When CsReO4 (Pnma) is measured, the formation enthalpy is -1076 kJ/mol, or -1.859 eV/atom (298 K). According to r2SCAN+rVV10, CsReO4 [Pbcn] has an enthalpy of formation of -2.04 eV atom⁻¹.
At the the study of adsorption in HSE06 (starting from r2SCAN's structures) level, Ni6Pd5Ge6(110) surface [Amm2] shows a ΔE_ads(CO) at the HSE06 level of -1.56 eV.
According to r2SCAN+rVV10, Sc5SbTe5 [C2/m] has a net spin moment of 0.00 μ_B/atom.
According to DFT-r2SCAN, Sr7CuIr16O48 [P31m] has a shear modulus of 37 GPa and a modulus of elasticity of 99 GPa.
According to r2SCAN+rVV10, Tl2ReTc3O16 [P1] has a bulk modulus B of 21 GPa.
At the QSGW with the vertex level, Cs2InGaF6 [Fm-3m] shows an E_g (QSGW with vertex corrections) of 7.30 eV and a smallest direct gap in vertex-corrected quasiparticle self-consistent GW of 7.63 eV.
At the DFT-r2SCAN level, HfZrN2IBr [P21/m] shows a net spin moment of 0.00 μ_B/atom.
At the DFT-r2SCAN level, YPt5Sb [R-3] shows a surface energy of the most stable facet and termination of 0.72 J/m2 and a Φ (lowest-energy face, lowest-energy termination) of 4.60 eV.
According to r2SCAN+rVV10, Ag2HgSI2 [Cmc21] has a shear modulus of 6 GPa and a modulus of elasticity of 16 GPa.
At the DFT-r2SCAN level, PbHgCd4O4(BO3)2 [Pnma] shows a net spin moment of 0.00 μ_B/atom.
Measurements on CsSnCl3 (Pm-3m) find a band gap of 2.83 eV (cubic perovskite, powder, 300 K, UV-visible diffuse reflectance). At the DFT-HSE06 level, cubic perovskite CsSnCl3 shows a calculated lowest direct bandgap of 1.14 eV.
At the DFT-r2SCAN level, Sn5O6(100) surface [Cc] shows a surface energy γ of 0.04 J/m2.
According to r2SCAN+U, epsilon-TiO has a max. atomic moment of 0.56 Bohr magnetons, a saturation magnetic polarisation J_s of 0.00 T, a spin polarization ratio at the Fermi energy (absolute value) of 0.00 % and an energy of the lowest non-ferromagnetic order relative to the ferromagnetic state of -23 meV per magnetic atom.
At the DFT-r2SCAN level, Nb3WOs [R-3m] shows an enthalpy of formation of -0.21 eV atom⁻¹.
According to DFT-r2SCAN, RbLi3(O2)2 [C2/m] has an average volume per atom of 15.6 Å³/atom.
At the DFT-r2SCAN level, OsAsP(110) surface [Pmn21] shows an E_vac − E_F of 5.00 eV.
According to r2SCAN+rVV10, a neutral missing Se atom in ZnSc2Se4 [P63mc] (Se-rich growth conditions) has an E_f of 3.44 eV.
According to DFT-r2SCAN, Ir2Ga2Al [I4/mmm] (remark: the magnetic order is undecided) has a max. atomic moment of 0.36 Bohr magnetons, a saturation magnetic polarisation J_s of 0.13 T, a spin polarization ratio at the Fermi energy (absolute value) of 29 % and an energy of the lowest non-ferromagnetic order relative to the ferromagnetic state of 0.0 meV per magnetic atom.
According to r2SCAN+U+rVV10, MgV2F12 [R-3] has a bulk modulus B of 23 GPa.
At the DFT-r2SCAN level, Ba3Ga3Ge2TaO14 [P321] shows a calculated bandgap of 4.17 eV.
According to DFT-r2SCAN, KInZr2Te4 [R-3m] (remark: the magnetic order is undecided) has a max. atomic moment of 0.38 Bohr magnetons, a saturation magnetic polarisation J_s of 0.06 T, a spin polarization ratio at the Fermi energy (absolute value) of 30 % and an energy of the lowest non-ferromagnetic order relative to the ferromagnetic state of 1.5 meV per magnetic atom.
At the r2SCAN+rVV10 level, Na2LuBiTe4 [Imma] shows a shear modulus of 22 GPa and a modulus of elasticity of 55 GPa.
According to DFT-r2SCAN, Cu2ZnSiTe2Se2 [C2] has a bulk modulus B of 63 GPa.
At the r2SCAN+rVV10 level, Cs2F [P63/mmc] shows an average volume per atom of 46.1 Å³/atom.
At the DFT-r2SCAN level, the (310) surface of InAl4N5 [Cmc21] shows a surface energy γ of 2.16 J/m2.
According to DFT-HSE06, Sc4Nb4F27 [P-1] has a calculated bandgap of 0.67 eV.
According to HSEsol, ZnBe3Te4 [P-43m] has a calculated bandgap of 2.58 eV.
According to r2SCAN+rVV10, YbHg2In [Fm-3m] has a shear modulus of 15 GPa and a modulus of elasticity of 41 GPa.
At the G₀W₀@r2SCAN (with r2SCAN's spin-orbit coupling added) level, Ca3GeSe2S2 [Cm] shows a calculated G0W0+SOC direct band gap of 1.92 eV and a calculated E_g,dir − E_g (G0W0+SOC) of 0.00 eV.
According to DFT-r2SCAN, Tb3IrTe2 [C2/m] has an average volume per atom of 28.0 Å³/atom.
At the DFT-r2SCAN level, TiMoC2 [I41/amd] shows a shear modulus of 206 GPa and a modulus of elasticity of 507 GPa.
When Au (Fm-3m) is measured, the bulk modulus is 172 GPa. At the r2SCAN+rVV10, Reuss's bound at 300 K level, Au [P63/mmc] shows a Reuss bulk modulus K_R at room temperature (r2SCAN) of 89.3 GPa.